DFT results

DFT-PBEsol predicts that HfZr3N4 (C2/m) (-1.2% uniaxial strain along [100]) has a lattice constant a of 14.02 Å, a lattice constant b of 3.166 Å, a lattice constant c of 10.70 Å, a density of 9.069 g/cm³, a mean distance to the nearest neighbour of 2.247 Å and a shortest distance from Hf to its first shell of neighbours of 2.228 Å.
DFT (r2SCAN) gives KO6Sn2Y (Amm2, #38) (at p = 7.5 GPa) a lattice constant a of 7.994 Å, a lattice constant b of 5.594 Å, a lattice constant c of 5.660 Å, a density of 6.054 g/cm³, a mean distance to the nearest neighbour of 2.110 Å and a shortest distance from Y to its first shell of neighbours of 2.354 Å.
PBE+D3(BJ) predicts that CrO3 (Ama2, #40) (uniaxial [001] strain of +0.75%) has a lattice constant a of 5.748 Å, a lattice constant b of 8.447 Å, a lattice constant c of 4.818 Å, a density of 2.839 g/cm³, a mean distance to the nearest neighbour of 1.626 Å and a shortest distance from O to its first shell of neighbours of 1.581 Å. When CrO3 (Ama2) is measured, a = 5.743, b = 8.557, c = 4.789 Å (diffraction, on the paper's own axes). When unstrained CrO3 (Ama2) is measured, the density is 2.8 g/cm³.
DFT-PBE predicts that Ca5Cr2Hg (Ibam, #72) has a lattice constant a of 7.908 Å, a lattice constant b of 8.030 Å and a lattice constant c of 15.65 Å.
DFT (r2SCAN) gives FeB-type SiTi (Pnma, #62) a lattice constant a of 6.511 Å, a lattice constant b of 3.633 Å, a lattice constant c of 4.991 Å, a density of 4.273 g/cm³, a mean distance to the nearest neighbour of 2.476 Å and a shortest distance from Si to its first shell of neighbours of 2.390 Å. As measured, it has a = 6.55, b = 3.64, c = 4.99 Å (published cell of synthetic SiTi, on the paper's own axes) and a density of 4.21 g/cm³ (X-ray).
DFT-PBEsol gives Pt3Ag (Cmmm) a lattice constant a of 5.562 Å, a lattice constant b of 7.989 Å, a lattice constant c of 2.747 Å, a density of 18.86 g/cm³, a mean distance to the nearest neighbour of 2.747 Å and a shortest distance from Pt to its first shell of neighbours of 2.747 Å.
DFT-PBE gives Mg2Zn2S2SeTe (P1) (-3% biaxial strain in the (001) plane) a lattice constant a of 6.498 Å, a lattice constant b of 6.928 Å, a lattice constant c of 8.549 Å, a density of 3.883 g/cm³, a mean distance to the nearest neighbour of 2.433 Å and a shortest distance from Zn to its first shell of neighbours of 2.332 Å.
DFT-PBE gives Al3Co4Si (R3, #146) ((0001) biaxial strain, ε = -0.8%) a lattice constant a of 6.452 Å, a lattice constant c of 7.824 Å, a density of 6.088 g/cm³, a mean distance to the nearest neighbour of 2.344 Å, a shortest distance from Al to its first shell of neighbours of 2.372 Å and a longest distance from Al to its first shell of neighbours of 2.834 Å.
DFT (LDA) gives a two-dimensional (2D) nanosheet of Ba2GeS4Sn a lattice constant a of 4.104 Å, a lattice constant b of 4.502 Å, a mean distance to the nearest neighbour of 2.692 Å and a height between the outermost atoms of 8.745 Å.
DFT-PBE predicts that Ca2O6ScV (I4/m, #87) ((001) biaxial strain, ε = -2%) has a lattice constant a of 5.336 Å, a lattice constant c of 8.006 Å, a density of 3.963 g/cm³, a mean distance to the nearest neighbour of 2.004 Å, a shortest distance from O to its first shell of neighbours of 1.859 Å and a longest distance from O to its first shell of neighbours of 2.084 Å.
DFT-PBEsol predicts that NiPd3Pt2Si3 (Pm, #6) has a lattice constant a of 6.292 Å, a lattice constant b of 3.511 Å, a lattice constant c of 6.344 Å, a density of 11.60 g/cm³, a mean distance to the nearest neighbour of 2.386 Å and a β of the conventional cell of 119.5 °.
DFT (r2SCAN) gives Cd3Y (Fm-3m, #225) (at p = 3 GPa) a lattice constant a of 7.034 Å, a density of 8.134 g/cm³, a mean distance to the nearest neighbour of 3.046 Å, a shortest distance from Y to its first shell of neighbours of 3.046 Å, a longest distance from Y to its first shell of neighbours of 3.046 Å and a change in volume of -4.016 %. Experimentally, Cd3Y (Fm-3m) at ambient pressure has a = 7.412 Å (diffraction).